DFT results

As measured, Li2Pd (P6/mmm) has a volume of 14.02 Å³/atom (diffraction).
Q: What does GGA-PBE give for Li$_2$Pd [P6/mmm]?
A: The average volume per atom is 14.1 A^3/atom.

Q: What does r²SCAN give for LiYCo$_4$ [F$\bar{4}$3m]?
A: The average volume per atom is 14.0 A^3/atom.

Task: estimate the r2SCAN+U+rVV10 result for LiTi$_2$Cl$_6$ [P$\bar{1}$].
Answer: average volume per atom 22.0 A^3/atom

Q: What does HSE06 give for CsAuSe$_2$ [P4/mbm]?
A: The average volume per atom is 33.5 A^3/atom.

Task: estimate the r2SCAN+rVV10 result for Li$_2$CuAs [P6$_3$/mmc].
Answer: average volume per atom 14.6 A^3/atom

Q: What does r2SCAN+rVV10 give for Cs$_3$Mg$_2$ZnBi$_3$ [Cmme]?
A: The average volume per atom is 36.5 A^3/atom.

Task: estimate the r2SCAN+rVV10 result for TlInSb$_2$O$_8$ [Imm2].
Answer: average volume per atom 12.5 A^3/atom

Task: estimate the r²SCAN result for TmInO$_3$ [R32].
Answer: average volume per atom 13.3 A^3/atom

Task: estimate the r2SCAN+rVV10 result for Ni2Ta5Se12 [C2/m].
Answer: average volume per atom 22.3 A^3/atom

Q: What does r²SCAN give for Gd$_2$LuFeO$_6$ [Cmc2$_1$]?
A: The average volume per atom is 13.4 A^3/atom.

Task: estimate the HSE06 result for CaSc$_2$F$_8$ [C222].
Answer: average volume per atom 19.8 A^3/atom

Experimentally, Bi2TeSe2 (R-3m) has a volume of 29.43 Å³/atom (diffraction).
Task: estimate the r2SCAN+D4 result for skippenite (Bi$_2$TeSe$_2$).
Answer: average volume per atom 31.2 A^3/atom